Calculated properties

formula	space group	case	method	remark	result	measured
AgCoSb4	P21/c, no. 14	-	PBE	-	average DOS within approximately ±0.4 eV of the Fermi level 0.535 states/eV per atom	-
Nb5C6	P63/mcm, no. 193	-	r2SCAN	-	average DOS within approximately ±0.4 eV of the Fermi level 0.319 states/eV per atom	-
Ti3NbO8	C2/m, no. 12	-	SCAN	doubtful: the average over energy may be far from the value at the Fermi level itself, and can even change the other way	average DOS within approximately ±0.4 eV of the Fermi level 0.353 states/eV per atom	-
VTi3O8	C222, no. 21	uniaxial [100] strain of -1%	PBEsol	doubtful	average DOS within approximately ±0.4 eV of the Fermi level 0.281 states/eV per atom; electron spin polarization in an energy window around EF 87.07 %	-
spinel Co2GeO4	-	-	PBEsol	-	average DOS within approximately ±0.4 eV of the Fermi level 0.635 states/eV per atom; electron spin polarization in an energy window around EF -96.47 %; highest spin magnetic moment among all atomic sites 2.568 μ_B	ordered moment 3 μB (for Co, roughly)
W7TaN8	Fmm2, no. 42	-	PBE	-	average DOS within approximately ±0.4 eV of the Fermi level 0.474 states/eV per atom	-
Nb2HfN3	P4/mmm, no. 123	external pressure of 1.5 GPa	r2SCAN	-	average DOS within approximately ±0.4 eV of the Fermi level 0.432 states/eV per atom	-
Pd4S5F3	Imm2, no. 44	external pressure of 6 GPa	PBEsol	-	average DOS within approximately ±0.4 eV of the Fermi level 0.632 states/eV per atom	-
Ti5Nb2N7	C2/m	C2/m order with 48% unlike pairs	PBE	-	average DOS within approximately ±0.4 eV of the Fermi level 0.442 states/eV per atom	-
Hf5ZrN6	C2/m, no. 12	-	r2SCAN+rVV10	-	average DOS within approximately ±0.4 eV of the Fermi level 0.276 states/eV per atom	-
NiWZr	Imma, no. 74	AFM, alternating (010) planes	PBE	-	average DOS within approximately ±0.4 eV of the Fermi level 1.229 states/eV per atom; highest spin magnetic moment among all atomic sites 0.000 μ_B; energy with respect to the ferromagnetically initialized state 0.85 meV per Ni atom	-
Bi	C2/m, no. 12	-	WC	-	average DOS within approximately ±0.4 eV of the Fermi level 0.573 states/eV per atom	-
Mo4NbTaP6	Cm, no. 8	biaxially strained by -4.5% in the (100) plane, cell otherwise fixed	PBEsol	doubtful: the average over energy may be far from the value at the Fermi level itself, and can even change the other way	average DOS within approximately ±0.4 eV of the Fermi level 0.385 states/eV per atom	-
W3K2O9	P-3m1, no. 164	uniaxial [11-20] strain of -1.5%	PBE	-	average DOS within approximately ±0.4 eV of the Fermi level 0.163 states/eV per atom	-
Pd4Se3S5	R3	-0.8% biaxial strain in the (0001) plane	MS2	-	average DOS within approximately ±0.4 eV of the Fermi level 0.583 states/eV per atom	-
Cr2NbTa3N6	Pm, no. 6	non-spin-polarized	PBE	-	average DOS within approximately ±0.4 eV of the Fermi level 0.603 states/eV per atom; energy referenced to the state obtained from a ferromagnetic (FM) initial guess 146.1 meV per Cr atom	-